Computed values

GGA-PBE predicts that AlGa2Sb3 (100) (space group Imm2, no. 44) (8.8 Å slab) has an E_vac − E_CBM of 3.9 eV.
GGA-PBEsol predicts that Fe2Sr3O5Cl2 (space group I4/mmm, no. 139) (remark: not the ground state) has a unit-cell parameter a of 3.867 Å and a lattice constant c of 23.69 Å. When it is measured, a = 3.942, c = 23.786 Å (diffraction).
GGA-PBEsol predicts that Ta2CS (11-20) (space group R-3m, no. 166) (14.6 Å slab) has a work function φ of 4.0 eV.
r²SCAN predicts that CaCu5-type Ni5Y (remark: doubtful: it includes the strain energy of another functional's geometry) has a formation energy per atom of -0.3 eV atom⁻¹. As measured, Ni5Y (P6/mmm) has a formation enthalpy of -204 kJ/mol (298 K, aluminium solution calorimetry).
GGA-PBE gives magnesium telluride (110) (space group F-43m, no. 216) (11.5 Å slab) an E_vac − E_CBM of 3.3 eV.
HSE06@PBE gives a sheet of BiSbTe2Se (space group R3m) (1 layer) a calculated energy gap of 1.2 eV.
MACE-MPA-0 (machine-learned potential) predicts that the neutral S vacancy (site 6 of 7) in ReMo3S7Te (space group P3m1, no. 156) (pure-element reservoirs, 36-atom supercell) (remark: doubtful: it includes the strain energy of another functional's geometry) has an E_f of 2.4 eV.
GGA-PBEsol predicts that a neutral As vacancy (next to 3 Al and 1 In) in In2Ga3Al2As7 (space group P1) (28-atom cell) (remark: doubtful) has a total magnetization of the cell of 0.093 μB and a largest on-site spin moment of 0.008 μB.
GGA-PBE gives a sheet of TaMoSe4 a work function φ of 5.4 eV.
r²SCAN predicts that the (010) surface of TaNb2CN2 (space group Imm2) (8.8 Å film) has a calculated energy gap of 0.0 eV.
GGA-PBEsol predicts that TiHfSi2 (space group Pmn2_1, no. 31) has a formation energy per atom of -0.9 eV atom⁻¹.
RPBE predicts that the (110) surface of HfZrO4 (space group I41/a) (3.6 Å film) (remark: doubtful: it includes the strain energy of another functional's geometry) has a surface energy per unit area of 0.7 J/m².
PET-OMat-S (machine-learned potential) gives Nb5Te2S2 (space group C2/m, no. 12) a Debye temperature Θ_D from the average sound velocity of 350.2 K.
GGA-PBEsol predicts that scandium oxysulphide (space group P6_3/mmc, no. 194) has a unit-cell parameter a of 3.509 Å and a lattice constant c of 12.46 Å. In the lab, Sc2O2S (P63/mmc) shows a = 3.52, c = 12.519 Å (diffraction).
GGA-PBE predicts that Au on the Hg site in HgCdTe2 (space group P-4m2, no. 115) (substitution level 1/8) (remark: doubtful) has a total magnetization of the cell of 0.329 μB and a largest on-site spin moment of 0.035 μB.
MACE-MPA-0 (machine-learned potential) predicts that FeMnB2 (space group Pmn2_1, no. 31) (remark: without LO-TO splitting) has an ω_max(Γ) of 710 cm-1.
PBE+D3(BJ) predicts that a nanosheet of Mo3SSe3Te2 (space group Cm, no. 8) (2L) has an avg. NN distance r_NN of 2.525 Å, a thickness t measured between outermost atomic centres of 10.34 Å and an average spacing between adjacent layers of 6.622 Å.
MACE-MPA-0 (machine-learned potential) gives AlInScN3 (010) (space group Imm2, no. 44) (6.7 Å slab) a surface energy per unit area of 0.9 J/m².
GGA-PBEsol gives Ba2ZnWO6 (space group Fm-3m) a low-frequency dielectric constant of 31. In experiments on it, the static permittivity is 28.1 (ceramic, at 8 GHz, sintered at 1340 C).
GGA-PBE predicts that Sc2InAl3N6 (space group P3m1) has an electron effective mass of 0.33 m_e.
GGA-PBEsol gives As on the Si site (5-fold site) in In2CaSi2 (space group P2, no. 3) (substitution level 1/12) a unit-cell parameter a of 4.430 Å, a cell length b of 7.101 Å, a lattice constant c of 4.353 Å, an average distance from the impurity site to the 5 nearest atoms of 2.781 Å and a change in average atomic volume of 0.967 %.
GGA-PBEsol gives the neutral Pb vacancy (site 2 of 3) in Sn2Pb3S3Se2 (space group Cm, no. 8) (30-atom simulation cell) an average displacement of first-nearest-neighbor atoms away from the defect site of 0.147 Å and a greatest distance moved by any host atom of 0.228 Å.
GGA-PBE predicts that Cl on the O site in cadmium monoxide (space group Fm-3m, no. 225) (substitution level 1/16) has a unit-cell parameter a of 4.847 Å, an average distance from the impurity site to the 6 nearest atoms of 2.618 Å and a change in average atomic volume of 4.070 %.
GGA-PBE gives NiCu (space group P4/nmm) a calculated energy gap of 0.0 eV.